Computed values

crystal; space group; case; functional; remark; result; observed
Zn5S3Te2; I-4m2; -; DFT-HSE06; -; calculated direct gap E_g,dir 2.106 eV; -
Pb₂Cd₂AsP₂Sb; #5; -; DFT-PBEsol; without LO-TO splitting; top zone-centre optical mode 280 1/cm; -
Ag₈Te₃Se; #1; -; DFT-HSE06; doubtful: it includes the strain energy of another functional's geometry; formation energy referenced to the P212121 phases of Ag₂Te and Ag₂Se 3.506 meV atom⁻¹; -
CrB2; R-3m; -; PET-OMat-S (machine-learned potential); -; atomic volume 7.9 Å³ per atom; CrB2 (P6/mmm): volume 7.82 Å³/atom (diffraction)
MnCr₂Ta; #216; +2.4% (111) biaxial strain; AM05; -; calculated energy gap 0.00 eV; -
Sr2SBr2; R-3m; -; rVV10; -; lowest zone-centre optic mode frequency (negative when imaginary) 57.27 1/cm; -
AuSrAs; #187; -; DFT-PBEsol; -; ΔE_f -0.91 eV atom⁻¹; -
InCdLiSe₃; #8; +2.4% (001) biaxial strain; DFT-HSE06; -; calculated energy gap 1.95 eV; -
TiPtSi; F-43m; -; DFT-PBEsol; without LO-TO splitting; top zone-centre optical mode 294 1/cm; -
PtMo₂Ti₂; #139; -; HSEsol; -; electronic DOS in a window of about ±0.2 eV centered on the Fermi energy 0.344 states/eV per atom; -
SnGe₉; #119; -; MACE-MPA-0 (machine-learned potential); -; compression modulus 67 GPa; -
SnPbSr₂O₆; #14; -; MS1; doubtful: it includes the strain energy of another functional's geometry; ΔE_f -2.06 eV atom⁻¹; -
CoRu₃La₂; #166; -; SevenNet-l3i5 (machine-learned potential); without LO-TO splitting; top zone-centre optical mode 165 1/cm; -
IrCdLiH₆; #216; -; DFT-PBEsol; -; static dielectric constant 20.0; -
AlGa₂Y₂N₅; #166; -; DFT-r2SCAN; -; lowest zone-centre optic mode frequency (negative when imaginary) -142.0 1/cm; -
SrSbPO₆; #149; -; LAK; doubtful; hole effective mass (harmonic mean over directions) 4.756 m_0; -
Ni₂Ti; #227; uniaxial [001] strain of +0.8%; EAM (force field); -; "energy relative to the unstrained structure 0.374 meV atom⁻¹; longitudinal stress in uniaxial tension (+) or compression (−) 1.164 GPa"; -
Nb₃TaN₄; #8; -; DFT-HSE06; -; calculated energy gap 0.84 eV; -
CuNiBa; #187; at the lattice parameters of BaNiZn; r2SCAN+rVV10; -; net magnetic moment μ 0.00 μB per atom; -
IrBa; #166; at p = 4 GPa; r2SCAN+D3(BJ); -; "electronic DOS in a window of about ±0.2 eV centered on the Fermi energy 0.724 states/eV per atom; mean Fermi velocity ⟨v_F⟩ 2.763 10⁵ m/s; highest spin moment of any atom 0.000 μ_B"; -
SnMgK₂Se₄; #82; -; DFT-PBEsol; -; electron effective mass m* 0.29 m_0; -
CdNi₄Sb; #12; -; DFT-r2SCAN; -; atomic volume 13.4 Å³ per atom; -
Sb₄S₃SeTe₂; #160; -; HISS; -; calculated direct gap E_g,dir 0.466 eV; -
fcc Ir; Fm-3m; -; GFN1-xTB (tight binding); -; atomic volume 15.3 Å³ per atom; volume 14.15 Å³/atom (diffraction)